DFT results

Task: estimate the PBEsol result for ordered Mg0.25Zn0.75Te (space group No. 25).
Answer: calculated widest gap near the Fermi level 1.391 eV and calculated gap between filled and empty levels 1.391 eV
When Mg0.25Zn0.75Te (alloy, F-43m) is measured, the band gap is 2.4 eV (UV-vis-NIR transmittance).

Q: What does SCAN give for Cs2CaZnBr6 (space group Fm-3m)?
A: The volume is 33.0 Å³ per atom.

Task: estimate the r2SCAN result for ordered In0.5Ga0.5 (space group No. 221) (remark: doubtful).
Answer: density of states within about 0.4 eV of the Fermi level 0.464 states/eV per atom

Task: estimate the SevenNet-l3i5 (machine-learned potential) result for ordered Ga0.8Al0.2As0.2P0.6Sb0.2 (space group No. 8).
Answer: formation energy -0.36 eV per atom

Task: estimate the PBE result for Te substituting for P in MoP (space group P3m1) (under -0.8% of biaxial strain in the (0001) plane, 1 in 18).
Answer: substitution energy 3.32 eV

Q: What does PBE0@PBE give for 3R-MoS2?
A: The calculated band gap is 1.88 eV.

Task: estimate the LDA result for Y2ScInN4 (space group I4/mmm) (remark: doubtful: it includes the strain energy of another functional's geometry).
Answer: formation energy -1.78 eV per atom

Task: estimate the PBEsol result for Pb substituting for Na (9-fold site) in hexagonal Na3Sb (sublattice concentration 1/18).
Answer: lattice constant a 5.324 Å, lattice constant c 9.463 Å, mean distance from the doped site to its 9 nearest neighbours 3.367 Å and change in volume per atom 0.796 %

Q: What does PBEsol give for Se substituting for Te in a sheet of WTe2 (sublattice concentration 1/24)?
A: The electron affinity is 3.56 eV.

Q: What does GW (G0W0 from PBE) give for zinc-blende Si0.5Ge0.5 (space group No. 216)?
A: The calculated band gap is 1.02 eV.
When Si0.5Ge0.5 (alloy, amorphous) is measured, the optical gap is 1.45 eV (film, hydrogenated a-Si,Ge:H, about 50 at.% Ge, glow discharge, Tauc plot).

Task: estimate the r²SCAN+D3(BJ) result for a sheet of WMoS2Se2 (space group Pm) (2 layers) (remark: doubtful).
Answer: electron affinity 5.05 eV

Task: estimate the PBE result for K2TiF6 (space group P-3m1).
Answer: lattice constant a 5.825 Å and lattice constant c 4.765 Å
In experiments on it, a = 5.71, c = 4.65 Å (trigonal).

Q: What does PBEsol give for Ti substituting for Na in NaCuAs (space group P63/mmc) (1 in 8) (remark: doubtful: it includes the strain energy of another functional's geometry)?
A: The substitution energy is -0.87 eV.

Task: estimate the WC result for a (0001) thin film of Ag2Cu (thickness ≈ 13 Å, indexed as {111} in the underlying cubic cell, Cd substituted for the outermost Ag).
Answer: density of states within about 0.2 eV of the Fermi level 0.301 states/eV per atom

Q: What does PBEsol give for MnFe3 (space group Pm-3m) (remark: doubtful)?
A: The volume is 10.0 Å³ per atom.

Task: estimate the PBE result for the (11-20) facet of Ga2NAs (space group No. 156) (5.4 Å thin film).
Answer: ionization energy 5.06 eV